Simulation summary

Q: What does r2SCAN+rVV10 give for CSSeTa<sub>2</sub> (space group P321)?
A: The volume is 17.0 Å³ per atom.

Task: estimate the r2SCAN meta-GGA result for B<sub>4</sub>Mo<sub>4</sub>Si (space group C2) (treated as non-magnetic).
Answer: volume 10.5 Å³ per atom

Q: What does r2SCAN meta-GGA give for BaS (space group Pm-3m)?
A: The volume is 28.2 Å³ per atom.
When BaS (Fm-3m) is measured, the volume is 32.58 Å³/atom (diffraction).

Task: estimate the r2SCAN meta-GGA result for TaNb2AuC2S (space group P-6m2).
Answer: volume 14.1 Å³ per atom

Q: What does r2SCAN meta-GGA give for AsNiSc (space group P-62m)?
A: The volume is 15.2 Å³ per atom.

Q: What does r2SCAN meta-GGA give for AsORuTb (space group P4/nmm)?
A: The volume is 16.4 Å³ per atom.
When it is measured, the volume is 16.35 Å³/atom (295 K, diffraction).

Task: estimate the r2SCAN+rVV10 result for Tb14As4Se15 (space group P1).
Answer: volume 27.9 Å³ per atom

Q: What does r2SCAN meta-GGA give for O<sub>48</sub>OsPSi<sub>22</sub> (space group C2)?
A: The volume is 13.2 Å³ per atom.

Task: estimate the r2SCAN+rVV10 result for Fe<sub>2</sub>OS<sub>2</sub>Sr (space group Pmmn).
Answer: volume 18.4 Å³ per atom

Task: estimate the HSE06+D3 result for GaAlAs2 (space group R3m).
Answer: volume 22.1 Å³ per atom

Q: What does r2SCAN+rVV10 give for Ag<sub>2</sub>HgSe<sub>3</sub>SiTe (space group Cm)?
A: The volume is 26.4 Å³ per atom.

Task: estimate the r2SCAN meta-GGA result for Co<sub>2</sub>GeO<sub>6</sub> (space group P4<sub>2</sub>/mnm).
Answer: volume 8.8 Å³ per atom